Calculations on Cs3AuSn4 (space group #59) with r2SCAN yield a lattice contribution to the thermal conductivity along a at 300 K (Boltzmann transport, r2SCAN functional) of 0.28 W/(m K), a component of the lattice thermal conductivity tensor along b at 300 K (DFT-r2SCAN, BTE) of 0.24 W/(m K), a c-axis lattice thermal conductivity at 300 K from the Boltzmann transport equation with r2SCAN of 0.61 W/(m K), a thermal-conductivity-weighted median phonon mean free path at 300 K from r2SCAN BTE calculations of 13.1 nm, a directionally averaged lattice thermal conductivity κ_l at 300 K for a monoisotopic composition (Peierls–Boltzmann equation, r2SCAN) of 0.38 W/(m K) and a proportion of heat-carrying phonon scattering due to four-phonon interactions in an r2SCAN BTE calculation at 300 K of 16.6 %. Calculations on orthorhombic silicon diselenide with r²SCAN+rVV10 yield a lattice contribution to the thermal conductivity along a at 300 K (Boltzmann transport, r2SCAN functional) of 0.70 W/(m K), a component of the lattice thermal conductivity tensor along b at 300 K (DFT-r2SCAN, BTE) of 0.79 W/(m K), a c-axis lattice thermal conductivity at 300 K from the Boltzmann transport equation with r2SCAN of 14.74 W/(m K), a thermal-conductivity-weighted median phonon mean free path at 300 K from r2SCAN BTE calculations of 20.2 nm, a directionally averaged lattice thermal conductivity κ_l at 300 K for a monoisotopic composition (Peierls–Boltzmann equation, r2SCAN) of 5.69 W/(m K) and a proportion of heat-carrying phonon scattering due to four-phonon interactions in an r2SCAN BTE calculation at 300 K of 20.1 %. With r²SCAN+rVV10, we obtain for NaSnP (space group #186) a lattice contribution to the thermal conductivity along a at 300 K (Boltzmann transport, r2SCAN functional) of 5.16 W/(m K), a component of the lattice thermal conductivity tensor along b at 300 K (DFT-r2SCAN, BTE) of 5.16 W/(m K), a c-axis lattice thermal conductivity at 300 K from the Boltzmann transport equation with r2SCAN of 1.67 W/(m K), a thermal-conductivity-weighted median phonon mean free path at 300 K from r2SCAN BTE calculations of 24.3 nm, a directionally averaged lattice thermal conductivity κ_l at 300 K for a monoisotopic composition (Peierls–Boltzmann equation, r2SCAN) of 4.16 W/(m K) and a proportion of heat-carrying phonon scattering due to four-phonon interactions in an r2SCAN BTE calculation at 300 K of 14.8 %. With r2SCAN, we obtain for ZnInPSe (space group #160) a lattice contribution to the thermal conductivity along a at 300 K (Boltzmann transport, r2SCAN functional) of 15.50 W/(m K), a component of the lattice thermal conductivity tensor along b at 300 K (DFT-r2SCAN, BTE) of 15.50 W/(m K), a c-axis lattice thermal conductivity at 300 K from the Boltzmann transport equation with r2SCAN of 13.44 W/(m K), a thermal-conductivity-weighted median phonon mean free path at 300 K from r2SCAN BTE calculations of 106.9 nm, a directionally averaged lattice thermal conductivity κ_l at 300 K for a monoisotopic composition (Peierls–Boltzmann equation, r2SCAN) of 15.41 W/(m K) and a proportion of heat-carrying phonon scattering due to four-phonon interactions in an r2SCAN BTE calculation at 300 K of 16.5 %. Calculations on barium yttrium oxide (BaY2O4) (space group #62) with r2SCAN yield a lattice contribution to the thermal conductivity along a at 300 K (Boltzmann transport, r2SCAN functional) of 3.97 W/(m K), a component of the lattice thermal conductivity tensor along b at 300 K (DFT-r2SCAN, BTE) of 8.62 W/(m K), a c-axis lattice thermal conductivity at 300 K from the Boltzmann transport equation with r2SCAN of 3.38 W/(m K), a thermal-conductivity-weighted median phonon mean free path at 300 K from r2SCAN BTE calculations of 31.2 nm, a directionally averaged lattice thermal conductivity κ_l at 300 K for a monoisotopic composition (Peierls–Boltzmann equation, r2SCAN) of 5.34 W/(m K) and a proportion of heat-carrying phonon scattering due to four-phonon interactions in an r2SCAN BTE calculation at 300 K of 5.0 %. Measurements on BaY2O4 (Pnma) find a thermal conductivity of 3.9 W/(m K) (polycrystal, 88% dense, 298 K, laser flash with Neumann-Kopp heat capacity). With r²SCAN+rVV10, we obtain for CdInSbTe (space group #160) a lattice contribution to the thermal conductivity along a at 300 K (Boltzmann transport, r2SCAN functional) of 5.54 W/(m K), a component of the lattice thermal conductivity tensor along b at 300 K (DFT-r2SCAN, BTE) of 5.54 W/(m K), a c-axis lattice thermal conductivity at 300 K from the Boltzmann transport equation with r2SCAN of 5.23 W/(m K), a thermal-conductivity-weighted median phonon mean free path at 300 K from r2SCAN BTE calculations of 107.5 nm, a directionally averaged lattice thermal conductivity κ_l at 300 K for a monoisotopic composition (Peierls–Boltzmann equation, r2SCAN) of 5.50 W/(m K) and a proportion of heat-carrying phonon scattering due to four-phonon interactions in an r2SCAN BTE calculation at 300 K of 24.8 %. With r²SCAN+rVV10, we obtain for half-Heusler lithium zinc arsenide (space group #216) a lattice contribution to the thermal conductivity along a at 300 K (Boltzmann transport, r2SCAN functional) of 7.30 W/(m K), a component of the lattice thermal conductivity tensor along b at 300 K (DFT-r2SCAN, BTE) of 7.30 W/(m K), a c-axis lattice thermal conductivity at 300 K from the Boltzmann transport equation with r2SCAN of 7.30 W/(m K), a thermal-conductivity-weighted median phonon mean free path at 300 K from r2SCAN BTE calculations of 26.7 nm, a directionally averaged lattice thermal conductivity κ_l at 300 K for a monoisotopic composition (Peierls–Boltzmann equation, r2SCAN) of 7.51 W/(m K) and a proportion of heat-carrying phonon scattering due to four-phonon interactions in an r2SCAN BTE calculation at 300 K of 8.4 %. Calculations on Al2GeSe (space group #122) with r2SCAN yield a lattice contribution to the thermal conductivity along a at 300 K (Boltzmann transport, r2SCAN functional) of 23.03 W/(m K), a component of the lattice thermal conductivity tensor along b at 300 K (DFT-r2SCAN, BTE) of 23.03 W/(m K), a c-axis lattice thermal conductivity at 300 K from the Boltzmann transport equation with r2SCAN of 21.74 W/(m K), a thermal-conductivity-weighted median phonon mean free path at 300 K from r2SCAN BTE calculations of 233.8 nm, a directionally averaged lattice thermal conductivity κ_l at 300 K for a monoisotopic composition (Peierls–Boltzmann equation, r2SCAN) of 24.04 W/(m K) and a proportion of heat-carrying phonon scattering due to four-phonon interactions in an r2SCAN BTE calculation at 300 K of 9.4 %.